Calculated properties

Crystal; Functional; Volume [Å³ per atom]; observed
palladium; LDA; 14; volume 14.71 Å³/atom (diffraction)